DFT results

According to GGA-PBEsol, Li4NbO4 (space group I4/m) (+3% biaxial strain in the (001) plane) has an average volume per atom of 10.9 Å³ per atom. According to PBE+D3(BJ), AuBiAsCl (space group R3m) has an average volume per atom of 29.1 Å³ per atom. At the CHGNet 0.3.0 (machine-learned potential) level, C2MoZr (space group R-3m) shows an average volume per atom of 11.6 Å³ per atom. According to GGA-PBEsol, K3Sr (space group Pm-3m) has an average volume per atom of 65.4 Å³ per atom. According to GGA-PBEsol, GeHf2S8Zr (space group R3m) has an average volume per atom of 18.4 Å³ per atom. At the PET-OMat-S (machine-learned potential) level, Cd4Hg2SSeTe4 (space group C2) shows an average volume per atom of 33.7 Å³ per atom. At the PET-MAD-S 1.6 (machine-learned potential) level, MgCd2Zn3O6 (space group C222) (-1% biaxial strain in the (010) plane) shows an average volume per atom of 13.1 Å³ per atom. According to r2SCAN meta-GGA, InSb ((001) plane strained biaxially by +3%) has an average volume per atom of 36.2 Å³ per atom. When unstrained InSb (F-43m) is measured, the volume is 34.12 Å³/atom (diffraction). According to DFT-LDA, WMoSb2I2 (space group P-6m2) has an average volume per atom of 23.1 Å³ per atom. According to GGA-PBEsol, TiNiSi4 (space group R-3m) (-1.5% uniaxial strain along [1-100]) has an average volume per atom of 14.4 Å³ per atom. At the GGA-PBEsol level, pyrophanite (MnTiO3) (space group R-3) (+2% uniaxial strain along [0001]) shows an average volume per atom of 10.7 Å³ per atom. Measurements on unstrained MnTiO3 (R-3) find a volume of 10.89 Å³/atom (diffraction). At the r2SCAN+rVV10 level, MnS2 (space group R-3m) shows an average volume per atom of 18.6 Å³ per atom. Measurements on MnS2 (Pa-3) find a volume of 18.76 Å³/atom (diffraction). At the GGA-PBE level, AgAuSn2 (space group P-3m1) shows an average volume per atom of 24.3 Å³ per atom. At the PET-OMat-S (machine-learned potential) level, BiCeMgSb (space group P4/nmm) shows an average volume per atom of 28.3 Å³ per atom. At the DFT-LDA level, ordered Cd0.5Hg0.5Te (space group P3m1) ((0001) plane strained biaxially by -2%) shows an average volume per atom of 33.0 Å³ per atom. According to MACE-MPA-0 (machine-learned potential), AgAuNi2 (space group Pmm2) (-3% [100] uniaxial strain) has an average volume per atom of 14.5 Å³ per atom. According to PBE+D3(BJ), NbSSe (space group P-3m1) (P-3m1 order with 10% unlike pairs) has an average volume per atom of 19.9 Å³ per atom. According to GGA-PBE, delta′-NNb (initially NiAs-type) has an average volume per atom of 10.9 Å³ per atom. Experiment gives NNb (P63/mmc) a volume of 10.55 Å³/atom (diffraction). At the PBE+D4 level, AlGa3InSb5 (space group Imm2) ((001) plane strained biaxially by +2.4%) shows an average volume per atom of 31.0 Å³ per atom. At the GGA-PBE level, CoMn2Sn (space group F-43m) shows an average volume per atom of 14.4 Å³ per atom. At the GGA-PBEsol level, Ni3Cu3Sn2 (space group Pmm2) (+0.5% biaxial strain in the (001) plane) shows an average volume per atom of 13.2 Å³ per atom. At the r2SCAN meta-GGA level, Sn3Si (space group P63mc) shows an average volume per atom of 31.0 Å³ per atom. At the BLYP level, Mg2OS (space group P4/mmm) ((001) plane strained biaxially by +1%) shows an average volume per atom of 14.9 Å³ per atom. At the MACE-MPA-0+D3(BJ) (machine-learned potential) level, MgO3Zn2 (space group P63mc) shows an average volume per atom of 12.1 Å³ per atom. According to GGA-PBEsol, CP5Ti6 (space group P2/m) has an average volume per atom of 14.1 Å³ per atom. According to DFT-LDA, CaO6PbTi2 (space group P4mm) has an average volume per atom of 11.6 Å³ per atom. According to PET-OMat-S+D3(BJ) (machine-learned potential), CCl2P2Sr2 (space group C2/m) has an average volume per atom of 26.5 Å³ per atom. At the DFT-LDA level, 8H-CSi (initial structure: P63mc, variant 1) shows an average volume per atom of 10.2 Å³ per atom. Measurements on it find a volume of 10.34 Å³/atom (8-layer polytype, diffraction). According to PET-MAD-S 1.6 (machine-learned potential), O4SiTi (space group Cmmm) has an average volume per atom of 9.1 Å³ per atom. According to CHGNet 0.3.0 (machine-learned potential), BrKO3 (space group R3m) ((0001) plane strained biaxially by -2%) has an average volume per atom of 18.2 Å³ per atom. In the lab, unstrained BrKO3 (R3m) shows a volume of 16.95 Å³/atom (diffraction). According to PBE+U, CoF6InNa (space group P321) has an average volume per atom of 13.6 Å³ per atom. According to GGA-PBEsol, A7 Sb has an average volume per atom of 29.9 Å³ per atom. As measured, Sb (R-3m) has a volume of 29.99 Å³/atom (78 K, diffraction).